Calculated properties

Ag1 Al3 As2 Se2 (P-4m2)
functional: HSE06
calculated min. direct gap: 2.059 eV
orientationally averaged effective hole mass (harmonic average): 0.389 m₀

CdZn3Se4 (P-43m)
functional: HSE06
calculated min. direct gap: 2.059 eV
measured: CdZn3Se4 (alloy, F-43m): band gap = 2.46 eV (film, 15 K, photoluminescence)

B5N2P2As (I-4m2), at 2.5 GPa
functional: B3PW91
calculated min. direct gap: 1.568 eV

Ca1 I4 Tl2 (C2/m), at 2 GPa
functional: OFR2
calculated min. direct gap: 2.970 eV

Au3 Te4 V1 (P-43m), at the lattice parameters of Ag3VTe4
functional: mBJ
calculated min. direct gap: 0.860 eV

Ti2SnS2Se4 (P3m1), on the lattice of Hf2SnS2Se4
functional: TASK
calculated min. direct gap: 0.639 eV

Li2 S1 Te3 Tl2 (C2), (001) in-plane biaxial strain of +0.5%
functional: HSE06
calculated min. direct gap: 1.340 eV
energy relative to the unstrained structure: 0.209 meV/atom
mean in-plane normal stress in the tension-positive convention: 0.216 GPa

ceria (CeO2) (Fm-3m), +4.5% shear strain between [001] and [110]
functional: PBEsol+D4
calculated min. direct gap: 2.112 eV
measured: unstrained CeO2 (fluorite, Fm-3m): smallest direct gap = 3.37 eV (powder, diffuse reflectance)

NiAs-type BaO (P63/mmc), +2% biaxial strain in the (10-10) plane, other dimensions held
functional: HSE06
calculated min. direct gap: 3.814 eV
measured: unstrained BaO (NaCl type, Fm-3m): smallest direct gap = 3.98 eV (single crystal, 2 K, direct gap at X point)

Zn3SnTe4 (I-42m)
functional: PBEsol0
calculated min. direct gap: 2.193 eV

Ag2 Ga2 S3 Se1 (C2)
functional: r²SCAN
calculated min. direct gap: 1.388 eV

Al1 Ga1 In1 N3 (P3m1), -3% (11-20) biaxial strain, out-of-plane dimension fixed
functional: HSE06
calculated min. direct gap: 2.176 eV

Cs1 La1 S1 Te1 (R3m)
functional: GGA-PBEsol
calculated min. direct gap: 1.945 eV

Ag1 Cu1 Hg1 S4 Sn1 (I-4)
functional: HSE06
calculated min. direct gap: 0.835 eV

MgCdO2 (I-42d)
functional: r²SCAN
calculated min. direct gap: 1.667 eV

RbAgZnS2 (C2/c), on the lattice of RbNaZnS2
functional: HSE06
calculated min. direct gap: 2.064 eV
measured: unstrained RbAgZnS2 (alloy, I4/mmm): band gap = 2.05 eV (UV-vis diffuse reflectance)

fluorite-type SrCl2 (Fm-3m), -2.4% uniaxial strain along [110]
functional: GW (G0W0 from r2SCAN)
calculated min. direct gap: 8.222 eV
measured: unstrained SrCl2 (Fm-3m): band gap = 7.5 eV (Cl K and L2)

beta-Si3N4 (P63/m)
functional: DD-RSH-CAM
calculated min. direct gap: 7.239 eV
measured: Si3N4 (Fd-3m): band gap = 4.85 eV (powder, soft X-ray emission and absorption)

M-type LuTaO4 (C2/c), uniaxial [001] strain of -1%
functional: HSE06
calculated min. direct gap: 5.890 eV

Al1 Ga1 N2 (Pmn2_1)
functional: HSE06
calculated min. direct gap: 4.291 eV

Au1 C1 N1 O1 (Cmcm)
functional: r2SCAN+D4
calculated min. direct gap: 1.745 eV

Al3 As1 N1 P1 (Imm2), at 2.5 GPa
functional: GGA-PBEsol
calculated min. direct gap: 0.475 eV

Ge1 Hf2 O8 Zr1 (C222)
functional: RS-DDH
calculated min. direct gap: 6.432 eV

Cd4MgS4Se (R3m), +1.6% biaxial strain in the (11-20) plane
functional: GGA-PBEsol
calculated min. direct gap: 0.678 eV